{"compound": "GST-124", "space_group": "I4̄m2, No. 119", "method": "HSEsol", "theoretical bandgap energy [eV]": 0.00}
{"compound": "rutile tin(IV) oxide", "system": "biaxially strained by +1.6% in the (001) plane", "method": "DFT-PBEsol", "mean atomic volume [Å³/atom]": 12.5, "expt.": "unstrained SnO2 (P42/mnm): volume = 11.92 Å³/atom (diffraction)"}
{"compound": "MoS2", "system": "sheet, +1.5% uniaxial strain along a shortest lattice vector", "method": "revPBE", "E(ε) − E(0) [meV/atom]": 2.290, "uniaxial stress (tension positive) [N/m]": 1.697}
{"compound": "IrCo3", "space_group": "P-6m2", "system": "+2% biaxial strain in the (0001) plane, other dimensions held", "method": "DFT (LDA)", "N(E) within ~0.2 eV of EF [states/eV per atom]": 1.375, "average Fermi velocity [10⁵ m/s]": 2.528, "spin polarisation near the Fermi level [%]": 2.48, "largest local magnetic moment (spin contribution) [μ_B]": 1.646}